compound	symmetry	system	theory	remark	result	measured
VHI	P6$_{3}$/mmc	-	MACE-MPA-0 (machine-learned potential)	-	heat of formation 0.14 eV atom⁻¹	-
BiNbI	P3m1	-	DFT (PBE)	-	DOS within ~0.2 eV of E$_{F}$ 1.052 states/eV per atom; mean magnitude of the group velocity on the Fermi surface 2.799 10⁵ m/s	-
NbRuSr$_{2}$O$_{6}$	P4/mmm	-	PW91	-	V/N 13.0 A^3/atom	-
Pb3ZrTi2O9	Pmm2	-	vdW-DF-C09	doubtful	effective mass of electrons 0.86 m_0	-
Nb$_{3}$TaN$_{4}$	C2	ordered, space group C2, 38% unlike pairs	DFT (PBE)	-	DOS within ~0.4 eV of E$_{F}$ 0.114 states/eV per atom	-
InSbSeTe$_{2}$	Imm2	at the lattice parameters of BiSbSeTe$_{2}$	rev-vdW-DF2	-	DOS within ~0.2 eV of E$_{F}$ 0.543 states/eV per atom	-
Sb$_{2}$RuFeO$_{6}$	Pmm2	-	MACE-MPA-0 (machine-learned potential)	without LO-TO splitting	maximum zone-center phonon frequency (no LO-TO splitting) 680 cm^-1	-
rutile tin dioxide	P4$_{2}$/mnm	[100]–[001] shear strain: +3.38%	DFT (PBEsol)	-	mean nearest-neighbour (NN) spacing 2.060 Å; shortest bond length from Sn to its first coordination sphere 2.060 Å; longest Sn–neighbour distance in the first coordination sphere 2.087 Å	-
ilmenite-type MnNiO3	R-3	+3% uniaxial strain along [1-100]	DFT (PBE)	not the ground state; doubtful: the gap is so narrow that the bands may be inverted	hole eff. mass (directional harmonic avg.) 1.715 m_0	-
diplatinum silicide	P$\bar{6}$2m	ε_[0001] = +2.4%, uniaxial	r²SCAN+rVV10	-	V/N 14.6 A^3/atom	unstrained Pt2Si (I4/mmm): volume 15.49 Å³/atom (diffraction)
Sc$_{2}$InN$_{3}$	I4/mmm	at the lattice parameters of YSc$_{2}$N$_{3}$	PBE0	-	calculated smallest valence-to-conduction band gap at the same k-point 2.438 eV	-
In4TeSeS2	P3m1, #156	-	PET-OMat-S+D3(BJ) (machine-learned potential)	-	frequency of the lowest Γ-point optical mode (negative values denote imaginary frequencies) 13.49 cm^-1	-